formula	symmetry	system	method	remark	ω_max(Γ) [1/cm]	experiment
Zr2MoIn	P4/mmm	-	HSE06	without LO-TO splitting	239	-
Cs₂Li₂O₄Sn	No. 12	-	SevenNet-l3i5+D3(BJ) (machine-learned potential)	without LO-TO splitting	628	-
Zr2NiPb	P21/m	on the lattice of Zr2NiGe	HSE06	without LO-TO splitting	256	-
NiV	No. 221	-	LDA	doubtful; without LO-TO splitting	148	-
CuGe₂LaMn	No. 119	-	HSE06	doubtful; without LO-TO splitting	239	-
CoNiSi₂Zr	No. 119	-	HSE06	without LO-TO splitting	489	-
Fe2RuZn3	P4/mmm	-	PBEsol	without LO-TO splitting	267	-
elemental gallium (Ga)	No. 166	-	r²SCAN	without LO-TO splitting	284	Ga (Cmce): highest zone-centre phonon 246 cm⁻¹ (Raman scattering)
SrRuHgH6	R3m	-	PET-OMat-S+D3(BJ) (machine-learned potential)	without LO-TO splitting	1832	-
AlBi₃Ga₃P	No. 25	-	PET-OMAD-S (machine-learned potential)	without LO-TO splitting	349	-
As₅Ga₃In₂	No. 119	-	PBEsol	without LO-TO splitting	258	In0.4Ga0.6As (alloy, F-43m): highest zone-centre phonon 260 cm⁻¹ (far-infrared reflectivity)
PtRu	No. 123	[100]–[001] shear strain: +6.75%	HSE06	without LO-TO splitting	230	-